hexagonal caesium lithium sulphate (CsLiSO4) (P63, hexagonal) was studied in HSE06@PBE, where its calculated smallest direct gap equals 7.175 eV.
Within HSE06@PBE, monoclinic gallium sesquisulfide is found to have a calculated smallest direct gap of 2.933 eV. In the lab, Ga2S3 (Cc) shows a band gap of 3.05 eV (monoclinic, single crystal, 300 K, thermoreflectance).
orthorhombic B5N2As3 (Imm2, orthorhombic) (at 4 gigapascals) was studied in GFN1-xTB (tight binding), where its calculated smallest direct gap equals 1.459 eV.
Within GLLB-SC, rhombohedral KYS2 (R-3m, rhombohedral) is found to have a calculated smallest direct gap of 5.223 eV.
Within r²SCAN, monoclinic ordered Ba0.5Sr0.5TiO3 (Cm, monoclinic) ((001)-plane biaxial strain: +3%) is found to have a calculated smallest direct gap of 3.171 eV. In the lab, Ba0.5Sr0.5TiO3 (alloy, Pm-3m) shows a smallest direct gap of 3.96 eV (film, optical transmittance).
Within HSE06@PBE, rhombohedral SnCdSe2 (R3m, rhombohedral) (in the unit cell of PbCdSe2) is found to have a calculated smallest direct gap of 1.748 eV.
hexagonal ordered Al0.5In0.5N (P-6m2, hexagonal) was studied in vdW-DF-cx, where its calculated smallest direct gap equals 0.219 eV. Measurements on Al0.5In0.5N (alloy, wurtzite, P63mc) find an optical gap of 2.56 eV (film, sputtered on sapphire, degenerate n-type 10^20-10^21 cm-3, Burstein-Moss shifted).
Within PBEsol, Ge2BiSbS5 (Cm) is found to have a calculated smallest direct gap of 0.272 eV.
tetragonal ordered ZrGe0.5Si0.5O4 (I-4, tetragonal) was studied in PBEsol, where its calculated smallest direct gap equals 4.091 eV.
Within HSE06@PBE, Mo2SSe2Te (P3m1) (+1% biaxial strain in the (0001) plane) is found to have a calculated smallest direct gap of 1.897 eV.
Within PBEsol, tetragonal CdZn2S2Se (I-4m2, tetragonal) is found to have a calculated smallest direct gap of 1.252 eV.
Mg3ZnO4 (P3m1) was studied in PBE0, where its calculated smallest direct gap equals 4.662 eV.